Simulation summary

Experiment gives Ag (Fm-3m) a volume of 17.05 Å³/atom (293 K, diffraction). PET-OMat-S (machine-learned potential) gives Ag [Fm-3m] a V/N of 18 Å³/atom.
SevenNet-0 (machine-learned potential) gives W2TeMoO12 [Pmmm] (P = 4.5 GPa) a V/N of 14 Å³/atom.
MACE-MPA-0 (machine-learned potential) predicts that MoTaHfC3 [P-3m1] (P = 15 GPa) has a V/N of 11 Å³/atom.
DFT (PBEsol) gives Au2RbKO4 [Amm2] a V/N of 21 Å³/atom.
DFT (PBE) gives Zn3In3Lu2 [Pmm2] a V/N of 21 Å³/atom.
MACE-MPA-0 (machine-learned potential) predicts that Zn2SSe [P3m1] (-4.5% equibiaxial strain in (0001)) has a V/N of 21 Å³/atom.
rVV10 predicts that MgSn3Zn2O6 [P3m1] has a V/N of 16 Å³/atom.
When ScRb3Cl6 (Fm-3m) is measured, the volume is 30.52 Å³/atom (293 K, diffraction). DFT (r2SCAN) predicts that ScRb3Cl6 [Fm-3m] has a V/N of 34 Å³/atom.
In the lab, unstrained Al2SiO5 (P-1) shows a volume of 9.14 Å³/atom (diffraction). DFT (PBE) gives kyanite (Al2SiO5) (uniaxial [001] strain of +1%) a V/N of 10 Å³/atom.
When C (Fd-3m) is measured, the volume is 5.67 Å³/atom (diffraction). DFT (r2SCAN) predicts that carbon [R-3] has a V/N of 6 Å³/atom.
rigid-ion Morse (force field) predicts that SnGe2O6 [C222] has a V/N of 19 Å³/atom.
PET-OMat-S (machine-learned potential) gives W3ReO12 [Cm] (at 5 GPa) (remark: doubtful) a V/N of 14 Å³/atom.